DFT results

Task: estimate the r2SCAN+rVV10 result for Bi24RhAs7S48 (P1).
Answer: rigidity modulus 13 GPa and E-modulus 34 GPa

Q: What does r2SCAN+rVV10 give for BiSnO2Br (I4mm)?
A: The volume per atom is 19.8 A^3/atom.

Experimentally, Sr2CuO2Cl (P3121) has a volume of 21.34 Å³/atom (diffraction).
Task: estimate the r2SCAN+rVV10 result for Sr2CuO2Cl (R-3m).
Answer: volume per atom 20.9 A^3/atom

Task: estimate the r²SCAN result for Li2CuAs (P63/mmc).
Answer: formation energy -0.59 eV atom⁻¹

Task: estimate the HSE06 result for Mg3ZnSe4 (P-43m).
Answer: calculated bandgap 3.20 eV

Task: estimate the r2SCAN0 result for Ba27O26Se (Fm-3m) (NM calculation).
Answer: calculated bandgap 4.18 eV

Task: estimate the r2SCAN, for its lowest face result for ZrTa2C3 (P-3m1).
Answer: E_surf 1.73 J/m² and WF 3.36 eV

Task: estimate the r²SCAN result for a (113)-oriented surface of CaCu2Sn2 (P4/nmm).
Answer: surface energy 0.88 J/m²

Task: estimate the r²SCAN result for a (01-1)-oriented surface of Ba13Nb14O42 (P-1).
Answer: surface energy 1.27 J/m²

Task: estimate the r²SCAN result for Ce3Zn4Si4 (Immm) (remark: the magnetic order is undecided).
Answer: net magnetization 0.27 μ_B/atom

Q: What does r2SCAN+D4 give for Bi7IrSb24S48 (P1)?
A: The rigidity modulus is 16 GPa and the E-modulus is 39 GPa.

Q: What does PBEsol give for CaFe2P2 (I4/mmm)?
A: The ρ is 5.13 g/cc, the energy above the lowest-energy combination of other phases is -106 meV atom⁻¹ and the density of states at the Fermi level is 0.38 per eV per atom.

Q: What does the study of doping limits (r2SCAN, against HSE06's band edges) give for Ga2TeSe2 (Cc)?
A: The p-type doping limit relative to the valence band maximum is -0.30 eV, the n-type dopability limit below the conduction-band minimum (CBM) is 0.09 eV and the larger of the n-type and p-type doping limits is 0.09 eV.

Q: What does B3LYP give for Zn15BeGa8O16N8 (P1)?
A: The calculated Eg^SOC is 2.99 eV, the ρ is 5.58 g/cc and the energy above the lowest-energy combination of other phases is 40 meV atom⁻¹.

Task: estimate the r2SCAN+rVV10 result for GdTiO3 (Pnma).
Answer: volume per atom 11.6 A^3/atom

Q: What does r2SCAN+rVV10 give for La4ZnTe3 (Cmmm)?
A: The bulk modulus B is 56 GPa.